Simulation summary

- ordered In0.75Ga0.25Se [P3m1, #156]: LDA theoretical E_gap 0.2 eV
- Na2HPO4 [P21], -1% uniaxial strain along [010]: HSE06@PBE theoretical E_gap 6.9 eV
- Sr2ZrTiO6 [P4mm, #99]: mBJ theoretical E_gap 2.9 eV
- cubic Cs3AlF6 [Fm-3m], +2% uniaxial strain along [111]: HSE06 theoretical E_gap 8.7 eV
- ferroelectric LN [R3c, #161], relaxed from R3c: WC theoretical E_gap 3.5 eV [lab value: optical gap 3.78 eV (single crystal, indirect, non-reduced crystal, optical absorption)]
- Cd3MgSe3Te [P3m1, #156]: HSE06@PBE theoretical E_gap 1.4 eV
- Si3Ge3N8 [R3], +3% uniaxial strain along [0001]: HSE06 theoretical E_gap 4.1 eV
- Zr3Si3N8 [P-6]: HSE06@PBE theoretical E_gap 3.3 eV
- Hf2SnSiO8 [I-4m2, #119], biaxially strained by +3% in the (001) plane, cell otherwise fixed: r2SCAN+rVV10 theoretical E_gap 3.9 eV
- sulphur (S) [P3_221, #154], biaxially strained by +1.5% in the (0001) plane, cell otherwise fixed: LDA theoretical E_gap 1.8 eV [lab value: unstrained S (orthorhombic, Fddd): band gap 2.6 eV]
- YInAlN3 [Imm2], at 8 GPa: LDA theoretical E_gap 1.5 eV
- W2MoNbS8 [P-6m2]: GFN1-xTB (tight binding) theoretical E_gap 0.0 eV
- ordered Hf0.5Ti0.5O2 [P2/c, #13]: HSE06 theoretical E_gap 4.8 eV [lab value: Hf0.5Ti0.5O2 (orthorhombic, Pbcn): optical gap 3.42 eV (nanostructure, nanocrystalline sputtered film, allowed indirect transition, optical transmission)]
- lanthanum copper oxyselenide (LaCuOSe) [P4/nmm, #129], -1.6% biaxial strain parallel to (001): r2SCAN+D3(BJ) theoretical E_gap 1.9 eV [lab value: unstrained LaCuOSe (ZrCuSiAs type, P4/nmm): band gap 2.8 eV]
- hexagonal niobium disilicide, +1.5% axial strain in the [1-100] direction: PBEsol theoretical E_gap 0.0 eV [lab value: unstrained NbSi2 (P6222): band gap 0 eV (a metal, no gap)]
- Na2H2PCl [Amm2, #38]: PBE+D3(BJ) (remark: doubtful: the gap is so narrow that the bands may be crossed or inverted) theoretical E_gap 0.1 eV